DFT results

We ran r²SCAN on a 2D form of 2H-WS2 (P6_3/mmc, no. 194) (2-layer slab) and found that its ionization potential (IP) is 5.53 eV. Experimentally, WS2 (R3m) has an ionisation energy of 5.74 eV (film, 1 layer). When a (001)-oriented rocksalt PbS surface (14.7 Å thick) is calculated with HSE06@PBE, the ionization potential (IP) is 4.50 eV. As measured, PbS (Fm-3m) has an ionisation energy of 5 eV (photoemission threshold). When a sheet of BiSbTe3 (C2/m) (2 layers) is calculated with LDA, the ionization potential (IP) is 4.88 eV. We ran HSE06@PBE on the (001) surface of ZrGeO4 (I41/a) (7.9 Å film) and found that its ionization potential (IP) is 8.81 eV.